| compound | symmetry | system | experiment | method | remark | result |
|---|---|---|---|---|---|---|
| γ-Ge3N4 | Fd-3m | -2.4% biaxial strain in the (110) plane | - | BLYP+D3(BJ) | - | hole effective mass m_h* harmonically averaged over directions 0.901 mₑ; strain-induced change in total energy 19.04 meV per atom; mean in-plane stress (negative in compression) -12.68 GPa |
| MgNi2Ga | P4/mmm | - | - | DFT (LDA) | doubtful: it includes the strain energy of another functional's geometry | energy difference ΔE with respect to the Fm-3m ordered configuration -1.170 meV per atom |
| monoclinic rubidium tetrachloroaurate(III) (RbAuCl4) | #14 | - | RbAuCl4 (layered ABX4 type, monoclinic, C2/c): optical gap = 2.37 eV (powder absorption spectroscopy) | optB88-vdW | - | calculated energy band gap 1.03 eV |
| half-Heusler TiCoAs | - | - | - | DFT (PBEsol) | - | compression modulus 181 GPa |
| SnV3S5Te3 | P3m1 | - | - | PBEsol+DMFT | - | largest local d moment surviving at long times in the paramagnet 0.691 μ_B; largest equal-time local magnetic moment of any d shell 1.958 μ_B; ratio of the quasiparticle effective mass to the band mass 1.588 |
| trigonal Hf2Sn3S6Se4 | #156 | - | - | rev-vdW-DF2 | - | cell volume per atom 23.8 Å^3/atom |
| monoclinic Sr2GeS3 | #15 | - | - | SOGGA | - | median energy of optical excitations 4.578 eV |
| orthorhombic Ba2HfSTe2Se | #71 | - | - | M11 | - | calculated energy band gap 5.39 eV |
| tetragonal intermetallic Ta5Mn4Ni | #123 | under 12 GPa pressure | - | PET-OMat-S (machine-learned potential) | - | cell volume per atom 13.7 Å^3/atom |
| Li2HgSnS2Se2 | Fmm2 | - | - | B1WC | - | calculated lowest direct bandgap 1.957 eV |
| Zr6FeCd5 | Immm | at 6 GPa | - | DFT (r2SCAN) | - | longest Zr bond length in the first coordination shell 3.207 Å; ΔV/V -5.038 % |
| tetragonal manganese platinum antimonide (MnPt5Sb) | #123 | - | - | DFT (PBEsol) | - | compression modulus 206 GPa |
| trigonal Hf3ZrS7Se | #156 | - | - | HSE06+D3(BJ) | - | calculated lowest direct bandgap 1.901 eV; median energy of optical excitations 5.554 eV |
| hexagonal intermetallic LaPt2Zn3 | #191 | - | - | DFT (r2SCAN) | doubtful | density of states within about 0.2 eV of the Fermi energy 0.393 states/eV per atom |
| trigonal lead tin sulfide (PbSn2S3) | #164 | [1-100] axis strained uniaxially by -0.75% | - | DFT (r2SCAN) | - | average lateral strain 0.223 % |
| monoclinic WNb2Ge2Si4 | #12 | - | - | LAK | - | density of states within about 0.2 eV of the Fermi energy 0.249 states/eV per atom |